Calculations on SrY2F8 [#12] with r2SCAN yield a formation enthalpy of -4.4 eV per atom.
With r2SCAN+rVV10, we obtain for cubic BAs a formation enthalpy of -0.1 eV per atom.
With r2SCAN, we obtain for Bi2ZnO5 [Pbca] a formation enthalpy of -1.2 eV per atom.
Calculations on AuGa [Pnma] with r2SCAN yield a formation enthalpy of -0.2 eV per atom.
Calculations on PdSn4 [#68] with r2SCAN yield a formation enthalpy of -0.1 eV per atom. Measurements on it find a formation enthalpy of -0.2798 eV/atom.
Calculations on C2H6SeSCl2 [#8] with r2SCAN+rVV10 yield a formation enthalpy of -0.3 eV per atom.
With r2SCAN, we obtain for NdZnSn [#194] a formation enthalpy of -0.7 eV per atom.
Calculations on C2H6PONSCl2 [#2] with r2SCAN+rVV10 yield a formation enthalpy of -0.4 eV per atom.
With r2SCAN, we obtain for Sr3MgSb2O9 [#164] a formation enthalpy of -2.5 eV per atom.
With r2SCAN+rVV10, we obtain for Li2AgSb [#216] a formation enthalpy of -0.5 eV per atom.
Calculations on Hg3In2S6 [#146] with r2SCAN+rVV10 yield a formation enthalpy of -0.4 eV per atom.
With r2SCAN+rVV10, we obtain for Li2(BF4)F [I41/amd] a formation enthalpy of -3.2 eV per atom.
With r2SCAN+rVV10, we obtain for Hg8Se7S [#216] a formation enthalpy of -0.2 eV per atom.
Calculations on BeAl2SiN4 [I-42m] with r2SCAN yield a formation enthalpy of -1.5 eV per atom.
With r2SCAN, we obtain for Li2BaGa2Ge2 [#166] a formation enthalpy of -0.5 eV per atom.
With r2SCAN, we obtain for PrMn2Si2C [#123] a formation enthalpy of -0.4 eV per atom.